ScAsGa4Al2N8 (I-4m2, no. 119); PET-OMAD-S (machine-learned potential); volume 11.9 Å³/atom
orthorhombic LaTaO4; PET-OMAD-S+D3(BJ) (machine-learned potential); volume 13.8 Å³/atom [lab value: volume 13.70 Å³/atom (diffraction)]
rutile GeO2 (P42/mnm), at 16 GPa; MACE-MPA-0 (machine-learned potential); volume 9.1 Å³/atom [lab value: GeO2 (P42/mnm) at ambient pressure: volume 9.26 Å³/atom (diffraction)]
AlBSb2 (Amm2, no. 38); rVV10; volume 25.1 Å³/atom
HfMo2N3 (P-6m2, no. 187); PET-OMat-S (machine-learned potential); volume 10.7 Å³/atom
MgCoO2 (P3m1, no. 156); PET-OMat-S (machine-learned potential) (remark: not the ground state); volume 12.3 Å³/atom
HfCl4 (P2/c, no. 13), -3% uniaxial deformation along [001]; PET-MAD-S 1.6+D3(BJ) (machine-learned potential); volume 26.9 Å³/atom [lab value: unstrained HfCl4 (P2/c): volume 27.35 Å³/atom (diffraction)]
t-HfO2; r2SCAN; volume 10.9 Å³/atom [lab value: HfO2 (P21/c): volume 11.53 Å³/atom (diffraction)]
WMo3Se2Te6 (P3m1), +3% biaxial strain in the (0001) plane; rev-vdW-DF2; volume 25.2 Å³/atom
Co2NiSi6 (I4/mmm, no. 139); PBE; volume 12.9 Å³/atom
HfSSe (P21/m, no. 11); r2SCAN+D3(BJ) (remark: doubtful); volume 23.8 Å³/atom
AgInPCl (P3m1, no. 156), +4.5% biaxial strain parallel to (10-10); PBE; volume 29.1 Å³/atom
NiAuIn (P63/mmc, no. 194); MACE-MPA-0 (machine-learned potential); volume 17.2 Å³/atom
Cu5Ge2 (R-3m); PBE; volume 14.1 Å³/atom
Li2PdO2 (Immm, no. 71); PBEsol; volume 10.2 Å³/atom [lab value: volume 10.41 Å³/atom (diffraction)]
K2Cr2MnO7 (P21); PBE+U; volume 17.6 Å³/atom